1. MgO [Pm-3m], at p = 16 GPa: MACE-MPA-0 (machine-learned potential) mean atomic volume 8 A^3/atom; vs measured: MgO (Fm-3m) at ambient pressure: volume 9.34 Å³/atom (296 K, diffraction)
2. Ru2CoNiAl4 [P4mm]: DFT (r2SCAN) mean atomic volume 12 A^3/atom
3. MnPtAl [P63/mmc]: vdW-DF-cx mean atomic volume 14 A^3/atom
4. Ba2Mg6Si2Ge [Ima2]: DFT (PBEsol) mean atomic volume 25 A^3/atom
5. W2VS5Te [P3m1]: rVV10 mean atomic volume 20 A^3/atom
6. Ba2TcO4 [I4/mmm]: SevenNet-l3i5 (machine-learned potential) mean atomic volume 16 A^3/atom
7. D022 VAl3 [I4/mmm], ε_biax = +2% in the (110) plane: DFT (PBEsol) mean atomic volume 15 A^3/atom
8. B2 IrAl [Pm-3m], +1.5% uniaxial deformation along [001]: PET-OMAD-S (machine-learned potential) mean atomic volume 13 A^3/atom
9. Zr6O2N [P-31m]: DFT (PBEsol) mean atomic volume 16 A^3/atom
10. Ta5Nb3Mn4In4 [I4mm], at p = 7.5 GPa: SevenNet-0 (machine-learned potential) (remark: doubtful: it relaxed to a cell whose proportions differ from the given one's by over 8%) mean atomic volume 16 A^3/atom
11. Sr3VN3 [Cmcm]: vdW-DF2 mean atomic volume 20 A^3/atom
12. Rb2AgCrI6 [P-3m1]: DFT (PBEsol) mean atomic volume 38 A^3/atom
13. RbLiMoO4 [P31c]: vdW-DF-cx mean atomic volume 18 A^3/atom
14. C2Br3N [P21/c], at 1.5 GPa: r²SCAN+D4 mean atomic volume 21 A^3/atom
15. LiH4PCO3 [P21/c], +1.2% uniaxial deformation along [010]: r²SCAN+D3(BJ)-ATM mean atomic volume 10 A^3/atom; vs measured: unstrained LiH4PCO3 (P21/c): volume 9.95 Å³/atom (85 K, diffraction)
16. ZrPt2Ni [I4/mmm]: DFT (LDA) mean atomic volume 15 A^3/atom
17. Au2Te2Se [C2/m]: BEEF-vdW (remark: doubtful: the cells may differ in a second way, such as a distortion that only some of them made, so their differences needn't come from the stated change) mean atomic volume 25 A^3/atom
18. Sc3VC2P2 [P-3m1]: PET-MAD-S 1.6 (machine-learned potential) mean atomic volume 14 A^3/atom
19. Ag3Au3O4 [R-3m], +2.4% uniaxial deformation along [0001]: DFT (PBEsol) mean atomic volume 16 A^3/atom
20. Ti3Ta2N4 [C2/m], at p = 4 GPa: PET-OMAD-S (machine-learned potential) mean atomic volume 10 A^3/atom
21. W2N3 [P63/mmc]: HSE06+D3(BJ) mean atomic volume 11 A^3/atom
22. M-type LuTaO4 [C2/c], -0.5% biaxial strain in the (001) plane: hybrid DFT (HSE06) mean atomic volume 12 A^3/atom; vs measured: unstrained LuTaO4 (P2/c): volume 11.92 Å³/atom (diffraction)
23. Sc6AlGaO2 [Fmmm]: DFT (PBEsol) mean atomic volume 17 A^3/atom
24. Pd2Ge [P63/mmc]: DFT (r2SCAN) mean atomic volume 15 A^3/atom